Calculated properties

Crystal	Space group	System	experimental value	Method	Remark	Volume [Å³/atom]
ordered Hf0.5Ti0.5Se2	P2_1/c	under 6 GPa	-	PBEsol	-	20.8
Zr2CS2	I4/mmm	-	-	r²SCAN+D3(BJ)	doubtful	20.7
beta-quartz silica	-	-	volume = 13.23 Å³/atom (diffraction)	CHGNet 0.3.0 (machine-learned potential)	-	14.1
Ge2Ti2Te5	P-3m1	+1% uniaxial strain along [11-20]	-	rev-vdW-DF2	-	26.0